Simulation summary

r²SCAN-L predicts that Sr₂Pt₄Si₃ (space group I-4m2) (-2% (100) biaxial strain) has an electronic DOS in a window of about ±0.2 eV centered on the Fermi energy of 0.611 states/eV per atom. r²SCAN predicts that CsRb₃Cu₂Sn₂ (space group Pm) (+1% (010) biaxial strain) has an electronic DOS in a window of about ±0.2 eV centered on the Fermi energy of 0.686 states/eV per atom, a total energy per atom referenced to zero strain of 0.573 meV atom⁻¹ and an average in-plane stress (tensile positive) of 0.267 GPa. r²SCAN predicts that LaAu2GeSb (space group P4/nmm) (on the lattice of LaPd2GeSb) has an electronic DOS in a window of about ±0.2 eV centered on the Fermi energy of 0.258 states/eV per atom. r²SCAN-L gives Pt₅InGe (space group P4/mmm) (under biaxial strain of +1.5% in the (001) plane, other dimensions fixed) an electronic DOS in a window of about ±0.2 eV centered on the Fermi energy of 0.490 states/eV per atom. rMS-RPBEl predicts that TmMn₂Ge₂ (space group I4/mmm) (+1.5% (110) biaxial strain) has an electronic DOS in a window of about ±0.2 eV centered on the Fermi energy of 1.293 states/eV per atom, a spin polarisation in the vicinity of the Fermi level of -75.73 % and a highest spin magnetic moment among all atomic sites of 2.417 Bohr magnetons. When unstrained TmMn2Ge2 (I4/mmm) is measured, the ordered moment is 6.63 μB (polycrystal, for Tm, 2 K, neutron powder diffraction). DFT-LDA gives Ir₃Ru₂ (space group I4/mmm) an electronic DOS in a window of about ±0.2 eV centered on the Fermi energy of 0.874 states/eV per atom. rev-vdW-DF2 gives NbMo₂Se₄Te₂ (space group P-6m2) (uniaxially strained by +1.6% along [11-20], zero transverse strain) an electronic DOS in a window of about ±0.2 eV centered on the Fermi energy of 0.466 states/eV per atom, a spin polarisation in the vicinity of the Fermi level of -1.17 %, a highest spin magnetic moment among all atomic sites of 0.177 Bohr magnetons, a total energy per atom referenced to zero strain of 1.557 meV atom⁻¹ and a uniaxial stress (+ tensile, − compressive) of 1.330 GPa. rev-vdW-DF2 gives CePt4In (space group F-43m) (-2% biaxial strain in the (001) plane) (remark: doubtful: the average over energy may be far from the value at the Fermi level itself, and can even change the other way) an electronic DOS in a window of about ±0.2 eV centered on the Fermi energy of 0.948 states/eV per atom. r²SCAN gives Hf₄FeCuP₂ (space group Pm) (uniaxial [001] strain of +2%) an electronic DOS in a window of about ±0.2 eV centered on the Fermi energy of 0.560 states/eV per atom, a total energy per atom referenced to zero strain of 3.665 meV atom⁻¹ and a uniaxial stress (+ tensile, − compressive) of 3.704 GPa. r²SCAN+D3(BJ) gives TiMoReS₆ (space group Cm) an electronic DOS in a window of about ±0.2 eV centered on the Fermi energy of 0.171 states/eV per atom. DFT-LDA gives Pd4Ni (space group I4/mmm) an electronic DOS in a window of about ±0.2 eV centered on the Fermi energy of 1.712 states/eV per atom, a spin polarisation in the vicinity of the Fermi level of -31.52 % and a highest spin magnetic moment among all atomic sites of 0.823 Bohr magnetons. GGA-PBEsol predicts that TiAu₄ (space group I4/m) (uniaxial [100] strain of +1.5%) has an electronic DOS in a window of about ±0.2 eV centered on the Fermi energy of 0.643 states/eV per atom, a total energy per atom referenced to zero strain of 1.039 meV atom⁻¹ and a uniaxial stress (+ tensile, − compressive) of 1.454 GPa.